{"compound": "ordered In0.75Al0.25As0.5Sb0.5", "space_group": "Pmm2", "system": "neutral arsenic-site vacancy (next to 2 Al and 2 In), 32-atom supercell", "method": "TM", "theoretical gap between filled and empty levels [eV]": 0.000}
{"compound": "rocksalt InAs", "space_group": "Fm-3m", "system": "bromine-for-arsenic substitution, sublattice concentration 1/16", "method": "r2SCAN meta-GGA", "lattice constant a [Å]": 5.713, "mean distance from the doped site to its 6 nearest neighbours [Å]": 3.000, "change in volume per atom [%]": 1.528}
{"compound": "CdRbGeAs2", "space_group": "P-1", "system": "(001) face, 12.2 Å thick film", "method": "HSE06 hybrid DFT", "ionization energy [eV]": 4.44}
{"compound": "Al4CuCo2", "space_group": "I4/mmm", "method": "GGA-PBEsol", "density of states within about 0.2 eV of the Fermi level [states/eV per atom]": 0.852, "shear modulus (Hill average) [GPa]": 57.76, "Young's modulus (Hill average) [GPa]": 148.8, "elastic constant C11 [GPa]": 184.6, "elastic constant C12 [GPa]": 81.63, "elastic constant C13 [GPa]": 90.75}
{"compound": "Ni4PdFe4Mn", "space_group": "P4mm", "method": "OFR2", "density of states within about 0.4 eV of the Fermi level [states/eV per atom]": 0.726, "spin polarisation near the Fermi level [%]": -41.16, "largest spin moment on one atom [μB]": 3.490}
{"compound": "Al9Ni2Sr", "space_group": "P6/mmm", "system": "neutral aluminum-site vacancy (2-fold site), 24 atoms per supercell, pure elements as reference", "method": "r2SCAN meta-GGA", "formation energy [eV]": 0.88}
{"compound": "AuScBaS3", "space_group": "P21/m", "system": "(010) face, 5.9 Å thick film", "method": "DFT-LDA", "remark": "doubtful: it includes the strain energy of another functional's geometry", "surface energy [J/m2]": 0.85}
{"compound": "LiMgN", "space_group": "F-43m", "system": "Pb substituting for Li, 1 in 16", "method": "HSE06 hybrid DFT", "theoretical gap between filled and empty levels [eV]": 0.000}
{"compound": "Zn4Pd3Mg2", "space_group": "C2/m", "system": "(100) face, 8.3 Å thick film", "method": "EV93", "density of states within about 0.2 eV of the Fermi level [states/eV per atom]": 0.336}
{"compound": "NiPt4RuGe4", "space_group": "Amm2", "system": "neutral germanium-site vacancy (next to 6 Pt and 1 Ru), 30-atom supercell", "method": "rVV10", "density of states within about 0.4 eV of the Fermi level [states/eV per atom]": 0.520}
{"compound": "SnWS4", "space_group": "P-3m1", "system": "selenium-for-sulfur substitution (site 3 of 4), sublattice concentration 1/24", "method": "r²SCAN+rVV10", "theoretical gap between filled and empty levels [eV]": 0.000}
{"compound": "NbK2Cl2Br4", "space_group": "C2/m", "system": "(001) face, 5.9 Å thick film", "method": "TM", "remark": "doubtful: it includes the strain energy of another functional's geometry", "surface energy [J/m2]": 0.11}
{"compound": "Cr5Te6Se2", "space_group": "C2/m", "method": "HSE06 hybrid DFT", "largest spin moment on one atom [μB]": 3.423}
{"compound": "hexagonal FeGe", "space_group": "P6/mmm", "method": "r2SCAN meta-GGA", "density of states within about 0.4 eV of the Fermi level [states/eV per atom]": 0.571, "spin polarisation near the Fermi level [%]": -7.17, "largest spin moment on one atom [μB]": 2.107, "experiment": "ordered moment 1.6 μB (single crystal, for Fe, 4.2 K, single-crystal neutron diffraction)"}
{"compound": "Sr3Al3SiGeNbO14", "space_group": "P3", "method": "HSE06 hybrid DFT", "onset of strong absorption (10 per μm) [eV]": 5.642, "reflectance at 589 nm [%]": 7.680, "refractive index at 589 nm": 1.767, "extinction coefficient at 589 nm": 0.000, "refractive index at 193 nm": 1.969, "extinction coefficient at 193 nm": 0.406}
{"compound": "In4Pd3NiSr4", "space_group": "Pm", "method": "r2SCAN meta-GGA", "volume [Å³/atom]": 24.5}